{"formula": "Al1 B3 N4", "sg": "R3m", "xc": "PET-MAD-S 1.6 (machine-learned potential)", "formation energy per atom [eV/atom]": -1.14}
{"formula": "Rh3NiGa2", "sg": "P4/mmm", "xc": "r²SCAN+rVV10", "formation energy per atom [eV/atom]": -0.50}
{"formula": "Mn1 Pt1 Se4", "sg": "P2/m", "xc": "DFT-LDA", "remark": "doubtful: it includes the strain energy of another functional's geometry", "formation energy per atom [eV/atom]": -0.31}
{"formula": "Ca4 Cu1 Ir1", "sg": "C2/c", "xc": "HSE06 hybrid DFT", "remark": "doubtful: it includes the strain energy of another functional's geometry", "formation energy per atom [eV/atom]": -0.20}
{"formula": "La2Rh2Pd", "sg": "P4/mbm", "xc": "PET-MAD-S 1.6 (machine-learned potential)", "formation energy per atom [eV/atom]": -0.74}
{"formula": "LaPdSi2", "sg": "Cmcm", "xc": "HSE06 hybrid DFT", "formation energy per atom [eV/atom]": -0.97}
{"formula": "S2 Sb1 Sc4", "sg": "Cmcm", "xc": "rev-vdW-DF2", "remark": "doubtful: it includes the strain energy of another functional's geometry", "formation energy per atom [eV/atom]": -1.53}
{"formula": "Pb7 S2 Se4 Sn1 Te2", "sg": "I4/mmm", "xc": "r2SCAN meta-GGA", "formation energy per atom [eV/atom]": -0.57}
{"formula": "Sr2CoMoO6", "sg": "I4/m", "xc": "DFT (PBEsol)", "formation energy per atom [eV/atom]": -2.34, "expt.": "formation enthalpy -2423 kJ/mol (powder, 298.15 K, drop solution calorimetry)"}
{"formula": "B2 F8 Mg1", "sg": "C2/m", "xc": "SevenNet-l3i5+D3(BJ) (machine-learned potential)", "formation energy per atom [eV/atom]": -3.10}
{"formula": "Ca3 Ni4 Sr5", "sg": "P1", "xc": "vdW-DF2", "remark": "doubtful: it includes the strain energy of another functional's geometry", "formation energy per atom [eV/atom]": -0.21}
{"formula": "Ag1 Cu1", "sg": "P4/mmm", "xc": "r²SCAN+D4", "formation energy per atom [eV/atom]": 0.04}
{"formula": "Cl8 K2 Pd1 Zn2", "sg": "C2/m", "xc": "rev-vdW-DF2", "remark": "doubtful: it includes the strain energy of another functional's geometry", "formation energy per atom [eV/atom]": -1.36}
{"formula": "C1 Y2", "sg": "Fd3̄m", "xc": "r²SCAN+SOC", "formation energy per atom [eV/atom]": -0.46}
{"formula": "As1 H1 Rb2 Zn1", "sg": "P2₁/m", "xc": "PET-OMat-S (machine-learned potential)", "formation energy per atom [eV/atom]": -0.35}
{"formula": "As2 Fe1 P2 Ru3 Y2", "sg": "C2", "xc": "DFT-LDA", "remark": "doubtful: it includes the strain energy of another functional's geometry", "formation energy per atom [eV/atom]": -0.89}
{"formula": "Bi1 Cu3 O6 Y2", "sg": "C2/m", "xc": "DFT (PBEsol)", "formation energy per atom [eV/atom]": -1.89}
{"formula": "Au1 Cu1 Pt4", "sg": "P4/mmm", "xc": "vdW-DF3-opt1", "remark": "doubtful: it includes the strain energy of another functional's geometry", "formation energy per atom [eV/atom]": -0.01}
{"formula": "Ge2 In1 La6", "sg": "P6̄2m", "xc": "vdW-DF-C09", "remark": "doubtful: it includes the strain energy of another functional's geometry", "formation energy per atom [eV/atom]": -0.53}
{"formula": "Ta2TiPt2Se10", "sg": "Cm", "case": "sheet, 1 layer", "xc": "rVV10", "formation energy per atom [eV/atom]": -0.51}
{"formula": "zircon-type CeSiO₄", "xc": "MACE-MPA-0 (machine-learned potential)", "formation energy per atom [eV/atom]": -3.26, "expt.": "formation enthalpy -1972 kJ/mol (powder, 298 K, oxide melt solution calorimetry)"}
{"formula": "Cr1 Si2", "sg": "Fddd", "xc": "LAK", "remark": "doubtful: it includes the strain energy of another functional's geometry", "formation energy per atom [eV/atom]": -0.02, "expt.": "Cr1 Si2 (P6222): formation enthalpy -80 kJ/mol, or -0.276 eV/atom (298 K)"}
{"formula": "Al2 Mo5 Ti1", "sg": "P4̄m2", "xc": "MACE-MPA-0 (machine-learned potential)", "formation energy per atom [eV/atom]": -0.30}
{"formula": "Li3 Ru2 Zn1 Zr6", "sg": "I4mm", "xc": "r²SCAN+SOC", "formation energy per atom [eV/atom]": -0.11}
{"formula": "Ga5 N2 Sb3", "sg": "Cm", "xc": "DFT (PBEsol)", "formation energy per atom [eV/atom]": 0.04}
{"formula": "Ca2 Cl1 N1", "sg": "P6₃/mmc", "xc": "r2SCAN meta-GGA", "formation energy per atom [eV/atom]": -1.82}
{"formula": "CaIn2Ga2", "sg": "I4/mmm", "xc": "DFT (PBEsol)", "formation energy per atom [eV/atom]": -0.29}
{"formula": "As1 O1 Y1 Zn1", "sg": "R3̄m", "xc": "r²SCAN+D3(BJ)-ATM", "formation energy per atom [eV/atom]": -2.06}
{"formula": "Cd1 Ge1 Se4 Tl2", "sg": "I4̄2m", "xc": "HSE06 hybrid DFT", "formation energy per atom [eV/atom]": -0.51}
{"formula": "Br3 Pb1 Tl1", "sg": "Cmcm", "xc": "DFT (PBEsol)", "formation energy per atom [eV/atom]": -0.99}
{"formula": "As4 S1 Sc6 Te1", "sg": "C2/m", "xc": "MS1", "formation energy per atom [eV/atom]": -1.52}
{"formula": "Ca2Hf3ZrIr4", "sg": "C222", "xc": "r2SCAN meta-GGA", "formation energy per atom [eV/atom]": -0.85}